Calculated properties

WC predicts that monoclinic ordered Mg$_{0.25}$Zn$_{0.75}$Se in Pm (remark: doubtful: it includes the strain energy of another functional's geometry) has a formation energy per atom of -0.8 eV atom⁻¹. r²SCAN predicts that rhombohedral ScIn$_3$O$_6$ in R$\bar{3}$ has a computed E$_g$ (direct) of 2.743 eV. WC predicts that hexagonal SnTi in P6/mmm has a magnetic moment per atom of 0.1 μB per atom. RPA@r2SCAN predicts that hexagonal ordered Ti$_{0.75}$Zr$_{0.25}$ in P$\bar{6}$m2 (remark: doubtful: it includes the strain energy of another functional's geometry) has a formation energy per atom of 0.1 eV atom⁻¹. HSE06 predicts that monoclinic PbSnGe$_4$S$_2$Te$_4$ in Cm ((001) plane strained biaxially by +3%, remaining dimensions unchanged) has a computed VBM–CBM gap of 0.9 eV. TPSS gives TiFeCoIn in F-43m a computed VBM–CBM gap of 0.0 eV. MACE-MPA-0 (machine-learned potential) gives CdMgSSe in R3m (remark: without LO-TO splitting) an ω$_{max}$(Γ) of 349 cm⁻¹. HSE06 predicts that rhombohedral Cd$_3$SnSSe$_3$ in R3m (at a pressure of 0.5 GPa) has an average volume per atom of 23 Å³/atom. rev-vdW-DF2 gives orthorhombic Fe$_2$YLaGe$_2$Si$_4$ in Amm2 (cell parameters taken from LaYRu$_2$Ge$_2$Si$_4$) a computed VBM–CBM gap of 0.0 eV. HSE06 gives tetragonal WZnO$_4$ in I4$_1$/a a computed VBM–CBM gap of 3.8 eV. PBEsol gives tetragonal ordered Mg$_{0.5}$Zn$_{0.5}$Hf$_{0.25}$Zr$_{1.75}$ in I4mm (uniaxial ε_[001] = +3%, ε$_⊥$ = 0) a lowest zone-centre optic mode frequency (negative when imaginary) of 67.69 cm⁻¹. PBEsol gives Na2PbHgCl6 in R3 (+1.5% uniaxial strain along [1-100], other dimensions held) (remark: without LO-TO splitting) an ω$_{max}$(Γ) of 235 cm⁻¹. PBEsol gives Nb6CN5 in P-31m a D(E) averaged from about 0.4 eV below to about 0.4 eV above E$_F$ of 0.289 states/eV per atom, a G$_{VRH}$ of 201.2 GPa, a VRH Young's modulus of 503.4 GPa, a C$_{11}$ of 604.4 GPa, a C$_{12}$ of 223.7 GPa and a C$_{13}$ of 177.3 GPa. vdW-DF-cx gives cubic BaSiF$_6$ in Fm$\bar{3}$m (+1.5% (001) biaxial strain) an average volume per atom of 20 Å³/atom. In experiments on unstrained BaSiF6 (R-3m), the volume is 13.08 Å³/atom (diffraction). r2SCAN+rVV10 gives ZrTaSn2S4Se4 in C2/m a D(E) averaged from about 0.4 eV below to about 0.4 eV above E$_F$ of 0.230 states/eV per atom and an energy relative to the composition-weighted average of ZrSnS$_2$Se$_2$ and TaSnS$_2$Se$_2$ in their P$\bar{3}$m1 forms of 0.820 meV/atom. HSE06 predicts that tetragonal Cu$_2$BaP$_2$ in I4/mmm has a D(E) averaged from about 0.2 eV below to about 0.2 eV above E$_F$ of 0.384 states/eV per atom. HISS predicts that Mg3HgS4 in Cmmm has a computed VBM–CBM gap of 1.6 eV. r²SCAN gives NaLaGeO4 in P4/nmm (remark: doubtful: two programs disagree under PBEsol) a lattice constant c of 13.81 angstrom. r²SCAN predicts that HfSnO4 in I-4m2 (+0.8% biaxial strain in the (110) plane) has an average volume per atom of 14 Å³/atom. r2SCAN+rVV10 gives trigonal InLiTe$_2$ in P3m1 a computed E$_g$ (direct) of 1.239 eV. Measurements on InLiTe2 (chalcopyrite, I-42d) find a band gap of 1.46 eV. r²SCAN gives monoclinic MgPbSSe in C2/m (remark: without LO-TO splitting) an ω$_{max}$(Γ) of 240 cm⁻¹. r²SCAN gives B2 CoGa in Pm-3m (+2% uniaxial strain along [001], other dimensions held) a lowest zone-centre optic mode frequency (negative when imaginary) of 233.2 cm⁻¹. PBE0 gives K2NiF4-type ZrBa$_2$O$_4$ a computed VBM–CBM gap of 5.4 eV. HSE06+BSE predicts that MgO in R3m has a ground-state direct-exciton binding energy of 0.666 eV, a lowest bright exciton energy of 4.566 eV and a n$_{BSE}$(589 nm) of 1.750. As measured, MgO (Fm-3m) has an exciton binding of 0.08 eV (by optical reflectance) and a refractive index of 1.71 (at 2000 nm).